1. Ti5SiN8 in F-43m, -2% biaxial strain in the (001) plane: GFN1-xTB (tight binding) volume per atom 9.0 Å³/atom
2. tetragonal KIn2CSb in P4mm, tetragonal, -1.5% biaxial strain parallel to (001): MACE-MPA-0 (machine-learned potential) volume per atom 29.0 Å³/atom
3. austenite (Fe): DFT-PBE volume per atom 10.7 Å³/atom [measured: volume 11.58 Å³/atom (diffraction)]
4. SiGe in Cm, +1.5% uniaxial strain along [100]: DFT-PBEsol volume per atom 22.0 Å³/atom